1. ZrVSi in P4/nmm: DFT (LDA) atomic volume 15.6 Å³ per atom [measured: volume 16.41 Å³/atom (diffraction)]